Simulation summary

| formula | symmetry | system | experimental value | theory | remark | result |
|---|---|---|---|---|---|---|
| Mo2W2S3Se5 | P3m1, #156 | +1.5% equibiaxial strain in (0001) | - | GFN1-xTB (tight binding) | - | volume 19 Å³/atom |
| ZnSnSSe | Pmc2_1, #26 | - | - | LDA | - | volume 25 Å³/atom |
| BiSb3Se4Te2 | - | two-dimensional (2D) nanosheet | - | HSE06@PBE | - | electron affinity 4.6 eV |
| AlF3 | Pm-3m | - | AlF3 (R-3c): bulk modulus = 53.06 GPa (powder, 295 K, diamond-anvil X-ray diffraction) | GGA-PBE | - | bulk modulus 124 GPa |
| KYPdO3 | Imm2 | - | - | PET-OMAD-S (machine-learned potential) | without LO-TO splitting | highest zone-center phonon frequency 626 cm-1 |
| LiGe3P3 | Pmc21 | - | - | GGA-PBEsol | doubtful: it includes the strain energy of another functional's geometry | formation energy -0.2 eV/atom |
| Ga4SeS3 | P3m1, #156 | -1.6% equibiaxial strain in (0001) | - | LDA | - | volume 21 Å³/atom |
| AgCu2Sn intermetallic | Pm, #6 | under uniaxial strain of -1.6% in the [010] direction | - | LDA | - | lattice constant a 4.818 Å; lattice constant b 4.254 Å; lattice constant c 5.787 Å; density 9.908 g/cm³; mean distance to the nearest neighbour 2.624 Å; shortest distance from Cu to its first shell of neighbours 2.557 Å |
| lithium bismuth hafnium oxide LiBiHf2O6 | I-42m, #121 | - | - | GGA-PBEsol | - | volume 13 Å³/atom |
| EuLaP2O8 | I-4m2, #119 | (110) in-plane biaxial strain of +2%, no out-of-plane cell relaxation | - | GGA-PBEsol | - | mean distance to the nearest neighbour 1.708 Å; shortest distance from O to its first shell of neighbours 1.557 Å; longest distance from O to its first shell of neighbours 1.560 Å |
| 2H-GaAs | - | - | GaAs (F-43m): volume = 22.59 Å³/atom (diffraction) | GGA-PBEsol | - | volume 23 Å³/atom |
| rhombohedral InSe | - | under uniaxial strain of +2% in the [0001] direction | - | PET-OMat-S+D3(BJ) (machine-learned potential) | - | lowest optical phonon at the zone centre (negative if imaginary) 35.31 cm⁻¹ |